First-principles data

Cd2Zr2P3Cl3 in C2/m was studied in PBE+D3(BJ), where its calculated electronic band gap equals 0.80 eV. Within SevenNet-0 (machine-learned potential), Heusler FeCo2Ge in Fm-3m, no. 225 (remark: without LO-TO splitting) is found to have a highest optical phonon frequency at Γ of 214 1/cm. Within r²SCAN, Ge2Sc2STe4 in Cm, no. 8 (remark: doubtful) is found to have an effective mass of electrons of 0.83 m_0. In2Ga3N5 in R3m, no. 160 was studied in HSE06+D4, where its calculated min. direct gap equals 1.249 eV. In the lab, In2Ga3N5 (alloy, P63mc) shows a band gap of 2.05 eV (film, optical transmission). Ba2AlTaO6 in P4/mmm (on the lattice of Sr2AlTaO6) was studied in r²SCAN, where its calculated min. direct gap equals 1.577 eV. Within PET-MAD-S 1.6 (machine-learned potential), TlAlSe2 in I4/mcm, no. 140 ((100)-plane biaxial strain: +1.5%) is found to have a volume of 27.0 Å3/atom. Within PET-OMat-S (machine-learned potential), Bi2SbCl in R-3m, no. 166 is found to have a lowest optical phonon frequency at Γ (imaginary shown as negative) of 58.19 1/cm. RuPt2Ni2Si4 in P3m1, no. 156 was studied in PBE, where its density of electronic states g(E) within roughly 0.2 eV on either side of the Fermi level equals 0.426 states/eV per atom.